Formula; Space group; Case; expt.; Theory; Cell volume per atom [Å^3/atom]
TlAlF₄; P4/mmm, #123; -; volume = 13.87 Å³/atom (diffraction); DFT (LDA); 13.3
LaCoP; I4₁md, #109; +1.6% biaxial strain in the (001) plane; -; BEEF-vdW; 19.4